Simulation summary

Formula, Symmetry, System, Theory, Remark, Result, experimental value
α-Ti3Au, -, -, PBEsol, -, B_0 148 GPa, -
Ca2AsH, P4/mmm, -, PBE, doubtful: so small a gap may close between the k-points, calculated band gap 0.07 eV, -
SrCaGaTaO6, I-4, +1.2% biaxial strain in the (001) plane, PBEsol, -, volume 12.0 Å^3/atom, -
Nb2WMoS8, P3m1, -, PBE+D3(BJ), -, formation enthalpy -1.07 eV per atom, -
TaW3Si8, Immm, -, PBE, -, calculated band gap 0.00 eV, -
antifluorite PbMg2, -, -, MS2, -, volume 26.6 Å^3/atom, volume 26.62 Å³/atom (diffraction)
Cr3Nb2Ti3N8, Pm, -, PBEsol, -, density of states within about 0.4 eV of the Fermi energy 0.450 states/eV per atom; spin polarization P close to the Fermi level 2.91 %; largest on-site spin moment 1.828 μ_B, -
ZnSnO3, R32, at 5 GPa, rigid-ion Morse (force field), -, volume 10.8 Å^3/atom, -
ordered AlSe0.5S0.5, P-6m2, on the lattice of Ga2SeS, HSE06@PBE, -, calculated band gap 1.72 eV, -
zinc-blende InAs, F-43m, +1.5% uniaxial strain along [111], PET-OMat-S+D3(BJ) (machine-learned potential), -, volume 28.8 Å^3/atom, unstrained InAs (F-43m): volume 27.79 Å³/atom (diffraction)
δ-AuSn, P63/mmc, at 4 GPa, LDA, -, density of states within about 0.2 eV of the Fermi energy 0.307 states/eV per atom; Fermi velocity averaged over the Fermi surface 11.37 10⁵ m/s, -
NbO, Pm-3m, +1% biaxial strain in the (001) plane, PBEsol, -, density of states within about 0.2 eV of the Fermi energy 0.382 states/eV per atom; energy relative to the unstrained structure 4.748 meV per atom; direction-averaged in-plane stress σ_ip (positive for tension) 6.032 GPa, -
PdPtFe2, Cmmm, -, PBEsol, -, density 12.92 g/cm3; nearest-neighbor distance averaged over all atoms 2.648 Å; cell length a 5.356 Å; b-axis length 7.409 Å; length of lattice vector c 2.676 Å; avg. NN distance at the Pd site (12 neighbors) 2.658 Å, -
Heusler InCu2Lu, Fm-3m, at 5 GPa, PBE, -, density of states within about 0.2 eV of the Fermi energy 0.334 states/eV per atom; Fermi velocity averaged over the Fermi surface 7.013 10⁵ m/s, -
GeSi3O8, P-4m2, at 6 GPa, HSE06@PBE, -, calculated minimum direct band gap 6.869 eV, -
MoTa2C3, C2/m, -, PBEsol, -, density of states within about 0.4 eV of the Fermi energy 0.396 states/eV per atom, -
CrHf3C2N2, P4mm, -0.5% biaxial strain in the (001) plane, PBE, -, magnetic moment per atom 0.34 μ_B/atom, -
ordered ZnSe0.5S0.5, P-4m2, +1% biaxial strain in the (001) plane, PBE+D3(BJ), -, lowest optical-branch frequency at the BZ center (negative for an imaginary mode) 76.20 cm⁻¹, -
ordered Hf0.5Ti0.5B, Pmc21, -, PBEsol, -, formation enthalpy -0.82 eV per atom, -
AlGa2InO6, R3, +3% uniaxial strain along [0001], PBEsol, -, average Poisson strain -0.621 %, -
NbAlO4, P2/c, -, WC, without LO-TO splitting, highest optical phonon frequency at Γ 835 cm⁻¹, -
GaInZn4O7, P63/mmc, +2.4% biaxial strain in the (0001) plane, PBE, -, volume 12.6 Å^3/atom, -
Mo3Zr3Si2, R32, -2% biaxial strain in the (0001) plane, PET-OMAD-S (machine-learned potential), -, energy relative to the unstrained structure 12.53 meV per atom; direction-averaged in-plane stress σ_ip (positive for tension) -6.223 GPa, -
NbTiSi4, F222, -, PBEsol, -, cell length a 4.778 Å; b-axis length 8.244 Å; length of lattice vector c 8.584 Å; density 4.972 g/cm3; nearest-neighbor distance averaged over all atoms 2.535 Å; shortest Si–X distance (X in the first shell) 2.519 Å, -
Na2TaNbO6, Pmm2, at 3 GPa, LAK, -, volume 12.6 Å^3/atom, -
BaMoO3, Pm-3m, on the lattice of BaPbO3, PBE, -, density of states within about 0.2 eV of the Fermi energy 0.526 states/eV per atom, -
cubic K3Sb, Fm-3m, at 0.5 GPa, PBEsol, -, volume 35.5 Å^3/atom, K3Sb (Fm-3m) at ambient pressure: volume 38.29 Å³/atom (diffraction)
ZrSe2, P21/c, -, GFN1-xTB (tight binding), -, volume 23.3 Å^3/atom, -
MgMnC2O6, R-3, -, r2SCAN, -, "calculated band gap on the k-point mesh, which may exceed the true gap (0 if below 0.1 eV) 3.68 eV", -
Al3ScO6, P-3m1, -1% biaxial strain in the (0001) plane, PBEsol, -, strain along the (0001) plane normal 0.741 %, -
PdPtMn2, Pmmm, -, PBEsol, not the ground state, calculated band gap 0.00 eV, -
InBN2, P3m1, -, PBE, -, lowest optical-branch frequency at the BZ center (negative for an imaginary mode) 137.2 cm⁻¹, -